{"formula": "orthorhombic SnF2", "xc": "GGA-PBEsol", "cell length a [Å]": 5.033, "unit-cell edge length b [Å]": 5.065, "lattice constant c [Å]": 8.248, "crystallographic density Dx [g/cm³]": 4.950, "nearest-neighbor distance averaged over all atoms [Å]": 2.107, "minimum nearest-neighbour distance [Å]": 2.106, "observed": "a = 4.989, b = 5.139, c = 8.478 Å (powder, diffraction, on the paper's own axes); SnF2 (C2/c): density 4.85 g/cm³ (293 K)"}
{"formula": "Ta2HfC3", "sg": "#164", "xc": "GGA-PBEsol", "cell length a [Å]": 3.172, "lattice constant c [Å]": 15.60}
{"formula": "γ-Nb4N3", "sg": "#139", "case": "sulfur atom occupying a nitrogen lattice site (site 1 of 2), 1 out of 15", "xc": "GGA-PBE", "cell length a [Å]": 4.442, "lattice constant c [Å]": 8.745, "average distance from the dopant site to its 6 nearest neighbors [Å]": 2.408, "relative change in volume per atom [%]": 3.022}
{"formula": "NiAs-type ScTe", "case": "titanium atom occupying a scandium lattice site, doped at 1 in 18, biaxially strained by +1% in the (0001) plane", "xc": "GGA-PBEsol", "cell length a [Å]": 4.083, "lattice constant c [Å]": 6.835, "average distance from the dopant site to its 6 nearest neighbors [Å]": 2.860, "relative change in volume per atom [%]": -0.424}
{"formula": "TaNbAl6", "sg": "C2/m", "case": "Ge substituting for Al (next to 8 Al, 2 Nb and 2 Ta), 2.78% Ge", "xc": "GGA-PBE", "cell length a [Å]": 9.435, "unit-cell edge length b [Å]": 3.852, "lattice constant c [Å]": 7.705, "average distance from the dopant site to its 12 nearest neighbors [Å]": 2.839, "relative change in volume per atom [%]": 0.014}
{"formula": "Na3BP2", "sg": "#14", "xc": "GGA-PBE", "cell length a [Å]": 6.968, "unit-cell edge length b [Å]": 9.365, "lattice constant c [Å]": 9.183, "conventional unit cell angle β [°]": 111.0, "observed": "a = 6.995, b = 9.279, c = 9.159 Å (X-ray diffraction, on the paper's own axes)"}
{"formula": "Zr3Ti2Si3", "sg": "P63/mcm", "xc": "r²SCAN", "cell length a [Å]": 7.796, "lattice constant c [Å]": 5.326}
{"formula": "LaOH", "sg": "#129", "case": "nitrogen atom occupying an oxygen lattice site, 1 out of 8", "xc": "GGA-PBE", "cell length a [Å]": 8.136, "lattice constant c [Å]": 5.705, "average distance from the dopant site to its 4 nearest neighbors [Å]": 2.468, "relative change in volume per atom [%]": 0.663}
{"formula": "Lu2Se3", "sg": "#71", "xc": "r²SCAN", "cell length a [Å]": 3.978, "unit-cell edge length b [Å]": 5.556, "lattice constant c [Å]": 12.37, "crystallographic density Dx [g/cm³]": 7.126, "nearest-neighbor distance averaged over all atoms [Å]": 2.789, "minimum nearest-neighbour distance [Å]": 2.785}
{"formula": "Ti2CN", "sg": "R-3m", "xc": "GGA-PBE", "cell length a [Å]": 3.031, "lattice constant c [Å]": 14.90, "crystallographic density Dx [g/cm³]": 5.116, "nearest-neighbor distance averaged over all atoms [Å]": 2.143, "minimum nearest-neighbour distance [Å]": 2.139}
{"formula": "Mg8S6SeTe", "sg": "Cm", "case": "Al substituting for Mg (site 6 of 8), 12.5% Al", "xc": "GGA-PBEsol", "cell length a [Å]": 26.92, "unit-cell edge length b [Å]": 4.247, "lattice constant c [Å]": 6.949, "average distance from the dopant site to its 4 nearest neighbors [Å]": 2.362, "relative change in volume per atom [%]": -1.095}
{"formula": "NaC", "sg": "I41/acd", "xc": "GGA-PBEsol", "cell length a [Å]": 6.703, "lattice constant c [Å]": 12.47, "crystallographic density Dx [g/cm³]": 1.660, "nearest-neighbor distance averaged over all atoms [Å]": 1.924, "minimum nearest-neighbour distance [Å]": 1.261, "observed": "a = 6.778, c = 12.74 Å (298 K, powder X-ray diffraction), density 1.575 g/cm³ (tetragonal)"}